First-principles data

When AlLa (Cmcm) is calculated with PBE0, the average volume per atom is 26.6 Å³ per atom.
As measured, CuAlO2 (R-3m) has a volume of 10.04 Å³/atom (diffraction). When 3R-copper aluminum oxide is calculated with r2SCAN+rVV10, the average volume per atom is 9.8 Å³ per atom.
As measured, FeCaSi2O6 (C2/c) has a volume of 11.25 Å³/atom (diffraction). When FeCaSi2O6 (C2/c) is calculated with LAK, the average volume per atom is 11.4 Å³ per atom.
Experiment gives TaC (Fm-3m) a volume of 11.04 Å³/atom (diffraction). When rock-salt tantalum carbide (Fm-3m) is calculated with AM05, the average volume per atom is 10.9 Å³ per atom.
Measurements on Ni2B (I4/mcm) find a volume of 8.82 Å³/atom (diffraction). When dinickel boride (Ni2B) (I4/mcm) is calculated with PET-OMat (a learned potential that was trained on PBE), at its own relaxed structure and not DFT's, the average volume per atom is 8.7 Å³ per atom.
As measured, Sm4GaSbS9 (Aea2) has a volume of 22.52 Å³/atom (293 K, diffraction). When Sm4GaSbS9 (Aea2) is calculated with PBEsol, the average volume per atom is 22.1 Å³ per atom.
Measurements on Y3Ga5O12 (Ia-3d) find a volume of 11.55 Å³/atom (diffraction). When YGG (yttrium gallium garnet) is calculated with revTPSS, the average volume per atom is 11.8 Å³ per atom.
Experiment gives SnBaS2 (P21/c) a volume of 28.57 Å³/atom (diffraction). When SnBaS2 (P21/c) is calculated with r2SCAN, the average volume per atom is 29.9 Å³ per atom.